First-principles data

When GaAg (Pm-3m) is measured, a = 3.171 Å (diffraction). Within DFT-PBEsol, GaAg (Pm-3m) is found to have a density of 8.721 g/cm³, a mean distance to the nearest neighbour of 2.800 Å, a lattice constant a of 3.234 Å and a mean distance from the Ga site to its 8 nearest neighbours of 2.800 Å.